| Compound | Symmetry | Case | Method | Result | experimental value |
|---|---|---|---|---|---|
| monoclinic ordered ZnS0.75Te0.25 | Cm, No. 8 | (001) in-plane biaxial strain of -3% | r2SCAN meta-GGA | longest distance from Zn to its first shell of neighbours 2.553 Å; strain normal to the (001) plane 2.719 % | - |
| 2H-lead iodide | P-3m1, No. 164 | (0001) in-plane biaxial strain of -3.6% | SevenNet-l3i5+D3(BJ) (machine-learned potential) | volume 40.3 Å³ per atom | unstrained PbI2 (P-3m1): volume 41.79 Å³/atom (diffraction) |